{"formula": "rhombohedral Cs₈OI₃Br₃", "sg": "No. 166", "xc": "r2SCAN+rVV10", "cell volume per atom [Å³/atom]": 52}
{"formula": "monoclinic Au₂Mg₃Y₂", "sg": "No. 12", "xc": "r²SCAN", "cell volume per atom [Å³/atom]": 23}
{"formula": "cubic In₂Ti₆CO", "sg": "No. 225", "xc": "r²SCAN", "cell volume per atom [Å³/atom]": 15}
{"formula": "monoclinic La₄PNS₂", "sg": "No. 10", "xc": "r²SCAN", "cell volume per atom [Å³/atom]": 24}
{"formula": "monoclinic BiErBa₂O₆", "sg": "No. 12", "xc": "r²SCAN", "cell volume per atom [Å³/atom]": 16}
{"formula": "formicaite (C₂H₂CaO₄)", "xc": "r2SCAN+rVV10", "cell volume per atom [Å³/atom]": 11, "measured": "volume 11.85 Å³/atom (100 K, diffraction)"}
{"formula": "cubic PbCsCl₃", "sg": "No. 221", "xc": "r2SCAN+rVV10", "cell volume per atom [Å³/atom]": 36, "measured": "volume 35.22 Å³/atom (diffraction)"}
{"formula": "Mg2ZnMoN4", "sg": "I-42m", "xc": "r²SCAN", "cell volume per atom [Å³/atom]": 13}